Computed values

## orthorhombic TiSi2C3 (Imm2)
rev-vdW-DF2 results
average volume per atom: 11.3 Å³/atom

## orthorhombic iron diboride (Pnma), (010)-plane biaxial strain: +1%
GW (G0W0 from PBE) results
theoretical band gap Eg: 0.52 eV

## MnCoNi6 (P4/mmm), -3% uniaxial strain along [001]
DFT-PBE results
lattice parameter a: 3.586 Å
c-axis lattice parameter: 6.899 Å
D_calc: 8.723 g/cm3
average nearest-neighbor distance: 2.474 Å
smallest first-neighbour distance of nickel: 2.460 Å
d_max from Ni to its first coordination shell: 2.536 Å

## NbMo3S8 (P-6m2), +1.5% uniaxial strain along [0001], other dimensions held
PBE+D3(BJ) results
near-Fermi-level density of states (DOS, window half-width ≈ 0.4 eV): 0.189 states/eV per atom

## trigonal Ge2Bi2Te5, (0001) biaxial strain, ε∥ = -1.5%, ε⊥ = 0
r²SCAN+rVV10 results
average nearest-neighbor distance: 2.990 Å
smallest first-neighbour distance of germanium: 2.955 Å
d_max from Ge to its first coordination shell: 2.975 Å

## tetragonal ordered Ba0.5Ca0.5HfO3 (P4/mmm)
DFT-PBE results
remark: doubtful
formation enthalpy: -3.32 eV per atom

## trigonal Ge3Br2I4 (P-3m1), (0001)-plane biaxial strain: +2%
rev-vdW-DF2 results
out-of-plane strain ε⊥ for the (0001) orientation: -1.588 %

## SnHfSi2O8 (Pmmm)
DFT-PBE results
CBM effective mass: 0.38 m0

## hexagonal MnFeSb (P-62m)
DFT-PBEsol results
formation enthalpy: 0.16 eV per atom

## tetragonal FeCoNi (I4mm)
DFT-PBEsol results
magnetization M: 1.69 μ_B/atom
measured: Fe0.3333Co0.3333Ni0.3333 (alloy, Fm-3m): saturation moment per atom = 1.7 μB (5 K, SQUID magnetometry)

## OsS2 (Pnnm), on the lattice of MnS2
DFT-PBEsol results
average nearest-neighbor distance: 2.190 Å
mean bond length between the Os site and its 6 nearest neighbours: 2.255 Å

## Pd2Co3 (R-3m), +0.8% biaxial strain in the (001) plane
PET-OMat-S (machine-learned potential) results
E_strain: 1.886 meV/atom
average in-plane normal stress (+ tensile, − compressive): 2.881 GPa

## orthorhombic NaSrNi2F7 (Imma)
PBE+U results
maximum site-projected spin moment: 1.840 μ_B

## alpha-manganous sulfide
DFT-PBE results
remark: not the ground state
bulk modulus B0: 53 GPa
measured: bulk modulus = 81 GPa (alabandite, XRD under pressure)

## beta-trisilicon tetranitride (P63/m)
PBE0+D3(BJ) results
theoretical direct band gap: 6.681 eV
measured: Si3N4 (c (cubic), Fd-3m): band gap = 4.8 eV

## VSiC2 (P3m1), on the lattice of NbSiC2
DFT-PBE results
near-Fermi-level density of states (DOS, window half-width ≈ 0.2 eV): 0.403 states/eV per atom
average band velocity magnitude at EF: 1.863 10⁵ m/s
spin polarization near the Fermi level: 55.19 %
maximum site-projected spin moment: 0.791 μ_B